* Ba2PCl in R-3m: DFT-HSE06 computed band gap 1.83 eV
* C16H28N2O10PtS4 in P-1: r2SCAN+rVV10 computed band gap 1.27 eV
* NiNpCl6 in P-31m: r2SCAN+U+rVV10 computed band gap 1.65 eV
* K2GeS6O21 in P-3: DFT-r2SCAN computed band gap 4.96 eV
* K2InTiBr6 in P-1: DFT-HSE06 computed band gap 2.31 eV
* Li2O2 in R3m: DFT-r2SCAN computed band gap 2.59 eV; vs measured: Li2O2 (P63/mmc): optical gap 3.0 eV (powder, 295 K, UV/Vis diffuse reflectance)
* Sr3B2N4 in Immm: DFT-HSE06 computed band gap 2.50 eV
* Na3Sc2UTe6 in C2/m: DFT-HSE06 computed band gap 1.19 eV
* RbRuF6 in R-3m: GW (G0W0 from r2SCAN) computed band gap 5.41 eV
* FrK2Yb(PO4)2 in P-3m1: DFT-HSE06 computed band gap 4.41 eV
* Rb3Y2UTe6 in C2/m: DFT-HSE06 computed band gap 1.38 eV
* Na4Ga3Ge3O12I sodalite: DFT-r2SCAN computed band gap 3.53 eV
* RbNpF5 in C2/c: DFT-HSE06 computed band gap 4.11 eV
* Ti4NbMn5 in P4/mmm: DFT-r2SCAN computed band gap 0.00 eV
* Ag2CdSiTe2Se2 in C2: DFT-HSE06 computed band gap 1.33 eV
* Cs2RbPaS4 in P2/m: DFT-HSE06 computed band gap 2.72 eV
* Li4VF7 in F-43m: r2SCAN+U computed band gap 1.88 eV
* Li4SnSe4 in Pnma: DFT-HSE06 computed band gap 2.62 eV
* Sr4BiS2 in Cmcm: DFT-HSE06 computed band gap 0.63 eV
* CsGeClF2 in P21/m: r2SCAN+rVV10 computed band gap 3.86 eV
* Ca2ZnAsN in P21/m: DFT-HSE06 computed band gap 1.45 eV
* Bi3TaO7 in C2221: DFT-HSE06 computed band gap 3.40 eV
* LaPdAuIn in R3m: DFT-r2SCAN computed band gap 0.00 eV
* Cs2SrCuBr6 in P4/mmm: DFT-HSE06 computed band gap 0.08 eV